SeTe in C2, #5 / revPBE+D3(BJ) / calculated energy gap between occupied and unoccupied states: 0.159 eV
ordered InTe₀.₅Se₀.₅ in Cm, #8, ultrathin sheet, number of layers: 2 / PBE+D3(BJ) / calculated band gap: 0.90 eV
niobium vanadium carbide Nb₂VC₃ in Immm, #71 / DFT (PBEsol) / average bond length from V to its 6 closest atoms: 2.146 Å
hafnium molybdenum nitride HfMoN₂ in P6̄m2, #187, (112̄0) surface, t_film = 6.0 Å / DFT (PBE) / surface energy: 1.52 J m-2
(0 0 1) BRbSe₃ surface in P2₁/c, #14, t_film = 11.9 Å / r2SCAN meta-GGA / CBM depth below vacuum: 3.04 eV
(1 1 0) B1 barium selenide surface, t_film = 13.9 Å / MACE-MPA-0 (machine-learned potential) / surface energy: 0.59 J m-2
ScAlO₃ (scandium aluminate) in R3c, #161 / SevenNet-l3i5 (machine-learned potential) / V/N: 10.0 Å³/atom; vs experiment: ScAlO3 (Pnma): volume 9.30 Å³/atom (293 K, diffraction)
(101̄0) hexagonal sodium antimonide surface, t_film = 13.9 Å / DFT (PBE) / work function Φ: 3.19 eV
LiSi2N3, (110) film, about 9 Å thick (on the ordered crystal's own axes), with Ag for the outermost Li / WC / CBM depth below vacuum: 2.84 eV
ordered InSe₀.₅S₀.₅ in Pmn2₁, #31 / DFT (PBEsol) / calculated direct band gap: 1.401 eV
ordered Hf₀.₅Ti₀.₅O₂ in P2₁/m, #11 / MACE-MPA-0 (machine-learned potential) / V/N: 11.9 Å³/atom
TaWMoN3 in R3, neutral Mo-on-Ta antisite, 24-atom cell, from the pure elements / MACE-MPA-0 (machine-learned potential) / formation energy E_f: 1.38 eV
(0 1 0) ordered Ta₀.₅Nb₀.₅P₂ surface in Cm, #8, t_film = 4.9 Å / DFT (PBE) / mean nearest-neighbour (NN) spacing: 2.387 Å / film thickness measured between the outermost atomic centers: 3.737 Å / min. internuclear distance: 2.213 Å
(0 1 0) B27 titanium monosilicide surface, t_film = 9.1 Å / DFT-LDA / work function Φ: 4.16 eV
intermetallic Co₂NiFe in P4/mmm, #123 / DFT (PBE) / ΔH_mix relative to Ni₃Fe (Pm3̄m) and Co₃Fe (Pm3̄m): -9.968 meV/atom / polycrystalline Poisson's ratio ν (Hill average): 0.297 / polycrystalline P-wave velocity: 6.085 km/s / v_t (polycrystal): 3.271 km/s / Debye temperature from elastic constants: 487.3 K
ruthenium nickel germanide RuNiGe₂ in P4/mmm, #123, (1 1 0) surface, t_film = 4.3 Å / revPBE / electronic density of states near the Fermi level (within about 0.2 eV): 0.627 states/eV per atom